Simulation summary

Calculations on scheelite zirconium orthogermanate (+0.8% equibiaxial strain in (100)) with PET-OMAD-S (machine-learned potential) (remark: without LO-TO splitting) yield a highest Γ-point phonon frequency of 753 cm-1. Measurements on unstrained ZrGeO4 (I41/a) find a highest zone-centre phonon of 802 cm⁻¹ (powder, Raman spectroscopy).
Calculations on brookite titanium(IV) oxide (Pbca) (+1.6% strain along the [001] axis, no transverse cell relaxation) with DFT-PBEsol (remark: without LO-TO splitting) yield a highest Γ-point phonon frequency of 823 cm-1. Experimentally, unstrained TiO2 (rutile, P42/mnm) has a highest zone-centre phonon of 826 cm⁻¹ (B2g, highest Raman-active mode).
Calculations on 2H-tungsten(IV) selenide (uniaxially strained by +3% along [11-20]) with r2SCAN+D3(BJ) (remark: without LO-TO splitting) yield a highest Γ-point phonon frequency of 307 cm-1. Experiment gives unstrained WSe2 (P63/mmc) a highest zone-centre phonon of 310 cm⁻¹ (resonant Raman scattering).
Calculations on NiZrO3 (R-3) (+0.5% equibiaxial strain in (10-10)) with hybrid DFT (HSE06) (remark: without LO-TO splitting) yield a highest Γ-point phonon frequency of 670 cm-1.
Calculations on Ti3Ir2NiAl3 (P-62m) with hybrid DFT (HSE06) (remark: without LO-TO splitting) yield a highest Γ-point phonon frequency of 384 cm-1.
With PET-MAD-S 1.6 (machine-learned potential), we obtain for Mo4C3 (Cmmm) (remark: without LO-TO splitting) a highest Γ-point phonon frequency of 707 cm-1.
Calculations on CsRb2NbSe3Te (Cm) (uniaxially strained by +1% along [010]) with DFT-PBEsol (remark: without LO-TO splitting) yield a highest Γ-point phonon frequency of 317 cm-1.
Calculations on Ga4PAsSb2 (R3m) with DFT (r2SCAN) (remark: without LO-TO splitting) yield a highest Γ-point phonon frequency of 352 cm-1.
Calculations on VRh (Pm-3m) (constrained to the VCo lattice) with DFT-PBEsol (remark: without LO-TO splitting) yield a highest Γ-point phonon frequency of 232 cm-1.
With EAM (force field), we obtain for TaCo3 (Pmmn) (remark: without LO-TO splitting) a highest Γ-point phonon frequency of 303 cm-1.
Calculations on BaLaZn2Si2 (P-3m1) (+1% biaxial strain in the (0001) plane) with SevenNet-l3i5 (machine-learned potential) (remark: without LO-TO splitting) yield a highest Γ-point phonon frequency of 233 cm-1.
With SOGGA, we obtain for RbLuS2 (P6_3/mmc) (constrained to the RbScS2 lattice) (remark: without LO-TO splitting) a highest Γ-point phonon frequency of 314 cm-1.
With hybrid DFT (HSE06), we obtain for L12 TiPd3 (Pm-3m) (-3% uniaxial strain along [111]) (remark: without LO-TO splitting) a highest Γ-point phonon frequency of 237 cm-1.
With DFT (r2SCAN), we obtain for TiNbAu (P4/nmm) (under 4 GPa) (remark: without LO-TO splitting) a highest Γ-point phonon frequency of 257 cm-1.
With rVV10, we obtain for LuAt3 (Cmcm) (remark: without LO-TO splitting) a highest Γ-point phonon frequency of 125 cm-1.
Calculations on Al4AsSbBi2 (P2/m) (under 2 GPa) with PET-MAD-S 1.6 (machine-learned potential) (remark: without LO-TO splitting) yield a highest Γ-point phonon frequency of 276 cm-1.